## Li2PdAs2 (space group I41/amd, no. 141)
r2SCAN results
calculated band gap: 0.00 eV

## defect chalcopyrite HgAl2S4
r2SCAN results
calculated band gap: 2.46 eV

## SnSb2Se5 (space group C2/m, no. 12)
HSE06+D3 results
calculated band gap: 1.03 eV

## UOCl4 (space group I4/m)
HSE06 results
calculated band gap: 2.89 eV

## PON (phosphorus oxynitride) (space group Ima2, no. 46)
HSE06 results
calculated band gap: 7.07 eV

## LiTaPt2 (space group I4/mmm, no. 139)
r2SCAN results
calculated band gap: 0.00 eV

## SrMg2Pd3 (space group P6/mmm)
r2SCAN results
calculated band gap: 0.00 eV

## MoSeS (molybdenum sulfide selenide) (space group P63mc, no. 186)
DD-r2SCANH with spin-orbit coupling results
calculated band gap: 1.04 eV
observed: MoSeS (P3m1): optical gap = 1.68 eV (film, 1 layer, photoluminescence)

## CaGe2P2 (space group R-3m, no. 166)
HSE06 results
calculated band gap: 0.00 eV

## Pb2PoSe (space group R-3m, no. 166)
HSE06 results
calculated band gap: 0.68 eV

## Sr2ScO3Cl (space group P4/nmm, no. 129)
DD-r2SCANH with spin-orbit coupling results
calculated band gap: 6.92 eV

## Ca2NI (space group R-3m, no. 166)
HSE06 results
calculated band gap: 3.34 eV

## ThTe2I2 (space group C2/m)
r2SCAN+rVV10 results
calculated band gap: 0.99 eV

## BaOs4P4H (space group Amm2, no. 38), without spin polarization
r2SCAN results
calculated band gap: 0.00 eV

## KSnSeCl (space group Pmn21, no. 31)
evGW0 results
calculated band gap: 1.86 eV

## TlCrS2 (space group R3m)
HSE06+D3 results
calculated band gap: 0.31 eV

## Hg3In2Se6 (space group C2, no. 5)
HSE06 results
calculated band gap: 0.88 eV

## Ba2InAlO5 (space group P63/mmc, no. 194)
HSE06 results
calculated band gap: 3.43 eV

## Ca3Cu2Zn2P4 (space group P-3m1, no. 164)
HSE06 results
calculated band gap: 0.65 eV

## BCN (space group Imm2, no. 44)
HSE06 results
calculated band gap: 1.22 eV

## Na2BaUOS4 (space group P4/m)
HSE06 results
calculated band gap: 1.61 eV

## Li9Zn2P2F7 (space group Cmcm, no. 63)
r2SCAN results
calculated band gap: 1.23 eV

## defect chalcopyrite ZnGa2Te4 (space group I-4)
DD-r2SCANH with spin-orbit coupling results
calculated band gap: 1.63 eV
observed: band gap = 1.35 eV (defect chalcopyrite, 298 K)

## KClF (space group I4/mmm, no. 139)
HSE06 results
calculated band gap: 4.37 eV

## LaNiBN (space group P4/nmm, no. 129)
r2SCAN+rVV10 results
calculated band gap: 0.00 eV
observed: band gap = 0 eV (a metal, no gap)

## CaPd3PbS2 (space group R-3m, no. 166)
r2SCAN results
calculated band gap: 0.00 eV

## CsCu3Se2 (space group P-3m1)
HSE06 results
calculated band gap: 2.84 eV

## ordered K0.5Li1.5Se (space group P-3m1, no. 164)
HSE06 results
calculated band gap: 3.95 eV

## chalcopyrite MgSnP2
G0W0 with spin-orbit coupling results
calculated band gap: 2.38 eV

## MgAuP (space group F-43m, no. 216)
r2SCAN results
calculated band gap: 0.00 eV

## 3R-molybdenum ditelluride
HSE06 results
calculated band gap: 1.16 eV
observed: MoTe2 (2H, P63/mmc): band gap = 0.86 eV (300 K, near-infrared transmission in diamond anvil cell)

## KPH2Se2 (space group C2/c, no. 15)
HSE06 results
calculated band gap: 3.51 eV